DFT results

Ti5VNiPd [Pmm2], +1.5% biaxial strain in the (100) plane by rVV10 -> density of states within about 0.2 eV of the Fermi level 1.193 states/eV per atom
Li2PbGeSe4 [I-42m] by PBEsol -> electron effective mass 0.32 electron masses
α-yttrium dicarbide, +2% uniaxial strain along [110] by CHGNet 0.3.0 (machine-learned potential) -> energy relative to the unstrained cell 2.465 meV/atom, uniaxial stress, positive in tension 2.382 GPa
ZnCuGaAl [Cmme] by PBEsol -> density of states within about 0.2 eV of the Fermi level 0.320 states/eV per atom
LuZnAsO [P4/nmm] by r²SCAN -> lowest optical phonon at the zone centre (negative if imaginary) 38.66 cm⁻¹, mean lattice thermal conductivity at 300 K 4.983 W/(m K), lattice thermal conductivity across the c axis at 300 K 6.282 W/(m K), mean lattice thermal conductivity at 300 K with a single isotope of each element 5.006 W/(m K)
chalcostibite copper antimony disulfide [Pnma], -0.5% uniaxial strain along [001] by PET-OMat-S (machine-learned potential) -> volume 21.2 Å³ per atom; vs experiment: unstrained CuSbS2 (Pnma): volume 20.70 Å³/atom (diffraction)
SnCl3 [C2/m] by HSE06+D3 -> calculated band gap 3.95 eV
In7P2As5 [R3m] by r²SCAN (remark: without LO-TO splitting) -> highest zone-center phonon 323 cm⁻¹
TaNbW2Mo8 [P-1], +2.4% biaxial strain in the (100) plane, other dimensions held by r²SCAN (remark: without LO-TO splitting) -> highest zone-center phonon 263 cm⁻¹
TiV3 [Fm-3m] by PET-MAD-S 1.6 (machine-learned potential) -> formation energy 0.07 eV per atom
Ba2Zn2O2SeTe [P3m1] by PBEsol -> elastic Debye temperature 238.4 K
V3Mo5 [P4/mmm], -0.5% biaxial strain in the (001) plane by PBEsol -> lowest optical phonon at the zone centre (negative if imaginary) 71.59 cm⁻¹